CsNa3P4O12·4H2O (Imm2): theory against experiment

Volume: calculated: r2SCAN+rVV10 11.82 Å³/atom; r²SCAN 12.12 Å³/atom; the RPA on the volume (on PBEsol's orbitals) 12.22 Å³/atom | lab: 12.39 Å³/atom (diffraction)